{"compound": "CsCl-type RhIn", "space_group": "Pm-3m", "system": "-3% biaxial strain in the (001) plane", "method": "HSE03", "volume per atom [Å3/atom]": 16.3, "expt.": "unstrained RhIn (Pm-3m): volume 16.32 Å³/atom (diffraction)"}
{"compound": "Ga5N2PSbAs", "space_group": "Cm", "method": "PET-MAD-S 1.6 (machine-learned potential)", "volume per atom [Å3/atom]": 18.0}
{"compound": "intermetallic CaMgZn₂In", "space_group": "I-4m2, no. 119", "method": "DFT-PBEsol", "volume per atom [Å3/atom]": 21.6}
{"compound": "ScTaN2", "space_group": "P63/mmc", "method": "TM", "volume per atom [Å3/atom]": 10.8}
{"compound": "MoIrGeSi", "space_group": "Cmmm", "method": "DFT-r2SCAN", "volume per atom [Å3/atom]": 13.9}
{"compound": "tetragonal Ni₃Ta", "method": "DFT-PBEsol", "volume per atom [Å3/atom]": 11.9, "expt.": "volume 12.26 Å³/atom (diffraction)"}
{"compound": "calcium vanadium zinc fluoride (CaVZnF₆)", "space_group": "P312, no. 149", "system": "+1.2% biaxial strain in the (0001) plane", "method": "DFT-r2SCAN", "volume per atom [Å3/atom]": 13.3}
{"compound": "intermetallic AgAl", "space_group": "P4/mmm, no. 123", "method": "MACE-MPA-0 (machine-learned potential)", "volume per atom [Å3/atom]": 16.8, "expt.": "AgAl (R-3m): volume 17.18 Å³/atom (diffraction)"}
{"compound": "magnesium cadmium zinc oxide (Mg₄CdZnO₆)", "space_group": "P-3m1, no. 164", "method": "DFT (LDA)", "volume per atom [Å3/atom]": 9.6}
{"compound": "Ca4N2BrI", "space_group": "R-3m", "method": "DFT-HSE06", "volume per atom [Å3/atom]": 21.7}
{"compound": "intermetallic VNb₂W₃", "space_group": "P4/mmm, no. 123", "method": "r2SCAN+SOC", "volume per atom [Å3/atom]": 16.0}
{"compound": "VTi₂Ge₂Si₄", "space_group": "C222, no. 21", "method": "optPBE-vdW", "volume per atom [Å3/atom]": 14.6}
{"compound": "MgTi2Rh3", "space_group": "P4/mmm", "method": "HISS", "volume per atom [Å3/atom]": 14.6}
{"compound": "indium gallium arsenide (InGa₅As₆)", "space_group": "P31m, no. 157", "system": "-3% uniaxial strain along [11-20]", "method": "MACE-MPA-0 (machine-learned potential)", "volume per atom [Å3/atom]": 24.4}
{"compound": "Pt₂CdZnMg₂O₈", "space_group": "Imm2, no. 44", "method": "DFT-PBEsol", "volume per atom [Å3/atom]": 11.6}
{"compound": "zirconium rhodium copper silicide (ZrRhCuSi₂)", "space_group": "I-4m2, no. 119", "method": "DFT-PBEsol", "volume per atom [Å3/atom]": 14.5}
{"compound": "Cu2ZnSiO4", "space_group": "C2/m", "method": "vdW-DF", "volume per atom [Å3/atom]": 11.2}
{"compound": "La₃N₂Se", "space_group": "C2/m, no. 12", "method": "DFT-PBEsol", "volume per atom [Å3/atom]": 20.8}
{"compound": "CdHg3Te4", "space_group": "I-42m", "system": "at 1 GPa", "method": "DFT-PBEsol", "volume per atom [Å3/atom]": 33.6}
{"compound": "cadmium mercury zinc telluride (CdHg₂ZnTe₄)", "space_group": "P-4m2, no. 115", "method": "DFT-HSE06", "volume per atom [Å3/atom]": 33.7}
{"compound": "titanium platinum selenide (TiPt₂Se₆)", "space_group": "P-3m1, no. 164", "method": "r2SCAN+D3(BJ)", "volume per atom [Å3/atom]": 21.6}
{"compound": "GeSnSSe", "space_group": "R-3m, no. 166", "method": "DFT-PBEsol", "volume per atom [Å3/atom]": 22.5}
{"compound": "sodium lithium nitride (NaLi₂N₉)", "space_group": "C2/m, no. 12", "method": "optPBE-vdW", "volume per atom [Å3/atom]": 12.2}
{"compound": "Ca2YMg3", "space_group": "P4/mmm", "method": "DFT-r2SCAN", "volume per atom [Å3/atom]": 30.1}
{"compound": "Al₄P₃N", "space_group": "R3m, no. 160", "method": "r2SCAN-L", "volume per atom [Å3/atom]": 17.7}
{"compound": "Ge₃C", "space_group": "R-3m, no. 166", "method": "GFN1-xTB (tight binding)", "volume per atom [Å3/atom]": 18.6}
{"compound": "MgFe2O3", "space_group": "Immm", "method": "DFT-HSE06", "remark": "doubtful: this method may have relaxed the cell to another structure than the given one", "volume per atom [Å3/atom]": 9.8}
{"compound": "Hf4PtPd", "space_group": "P4/mmm", "system": "+1.2% uniaxial strain along [001]", "method": "TM", "volume per atom [Å3/atom]": 19.0}
{"compound": "CaCdVO4", "space_group": "Cm", "method": "DFT-PBEsol", "volume per atom [Å3/atom]": 13.4}
{"compound": "zinc carbodiimide (ZnCN₂)", "space_group": "I-42d, no. 122", "method": "MACE-MPA-0 (machine-learned potential)", "volume per atom [Å3/atom]": 13.6, "expt.": "volume 13.16 Å³/atom (293 K, diffraction)"}
{"compound": "intermetallic RhPdZnIn", "space_group": "Cmm2, no. 35", "method": "DFT-r2SCAN", "volume per atom [Å3/atom]": 15.2}
{"compound": "intermetallic Sc₂RhZn", "space_group": "P4/mmm, no. 123", "method": "MACE-MPA-0 (machine-learned potential)", "volume per atom [Å3/atom]": 17.6}